Task: estimate the r2SCAN result for La3O6B (Amm2).
Answer: magnetic moment 0.00 μB/atom

Task: estimate the r2SCAN result for PbCuRh2 (Fm-3m).
Answer: cell volume per atom 15.4 Å^3/atom

Q: What does PBE give for Ca2LiSi3 (Fmmm)?
A: The cell volume per atom is 21.3 Å^3/atom.
Experimentally, Ca2LiSi3 (Pnnm) has a volume of 21.59 Å³/atom (diffraction).

Q: What does r²SCAN+rVV10 give for KSi2O4Cl (R-3m)?
A: The bulk modulus B is 37 GPa.

Task: estimate the r2SCAN result for CsK2Cd3P3 (P63/mcm).
Answer: cell volume per atom 29.8 Å^3/atom

Q: What does r²SCAN+rVV10 give for KTiO2F (P4/mmm)?
A: The mass density is 3.80 g/cm3, the energy relative to competing phases is 94 meV atom⁻¹ and the cohesive energy E_c is 5.62 eV atom⁻¹.
In the lab, KTiO2F (cubic perovskite, Pm-3m) shows a density of 3.68 g/cm³ (X-ray density).

Task: estimate the PBE result for Rh4V2GeAs (P4/mmm).
Answer: site magnetic moment (max.) 1.22 Bohr magnetons, μ_0M 0.00 T, absolute value of the spin polarization at E_F 0.0 % and magnetic energy difference ΔE = E_other − E_FM (lowest-energy other order) -4 meV per magnetic atom

Q: What does G0W0 from r²SCAN give for alpha-sodium alanate (start: r²SCAN)?
A: The lowest direct r2SCAN+G0W0 bandgap is 7.63 eV and the difference between the direct and fundamental band gaps (G0W0 from r2SCAN) is 0.16 eV.